Calculated properties

[r²SCAN] AuCu3-type YbSn₃: volume = 25.6 Å³ per atom [experiment: volume = 25.68 Å³/atom (diffraction)]
[r²SCAN] YC₃O₆H₃ (R3m, No. 160), N at the O position (2-fold site), 1 in 12: substitution energy = 4.17 eV
[r²SCAN] Zr₃MoV₂Si₃ (Amm2, No. 38): volume = 16.7 Å³ per atom
[HSE] KRhSe2 (P-3m1), (10-10) surface, 13.2 Å film: surface energy = 0.47 J/m²
[MACE-MPA-0 (machine-learned potential)] blossite (copper pyrovanadate) (remark: not the ground state): volume = 13.5 Å³ per atom [experiment: volume = 12.67 Å³/atom (diffraction)]
[GGA-PBEsol] HfZr₃P₄ (Pm3̄m, No. 221), neutral vacant Zr site, 32-atom cell: density of states within about 0.4 eV of the Fermi level = 0.421 states/eV per atom
[BEEF-vdW] CaIrSn (P31m, No. 157): density of states within about 0.4 eV of the Fermi level = 0.493 states/eV per atom
[r²SCAN] YSi₃ (I4/mmm, No. 139), Bi at the Y position (12-fold site), 1 in 8: lattice constant a = 7.208 Å, lattice constant c = 11.02 Å, mean distance from the doped site to its 12 nearest neighbours = 3.077 Å, change in volume per atom = 1.441 %
[HISS+SOC] CsNa₂H₂F (010) (Immm, No. 71), 4.6 Å film: calculated smallest direct gap = 4.517 eV
[HSE] MgAl₂SeS₃ (Cm, No. 8): elastic Debye temperature = 340.7 K
[GGA-PBEsol] Mo₂CrIr₅ (Amm2, No. 38), neutral vacant Ir site (site 3 of 3), 32-atom cell: density of states within about 0.4 eV of the Fermi level = 0.767 states/eV per atom
[HISS] B19 TiAu (Pmma, No. 51): net moment = 0.70 μB per atom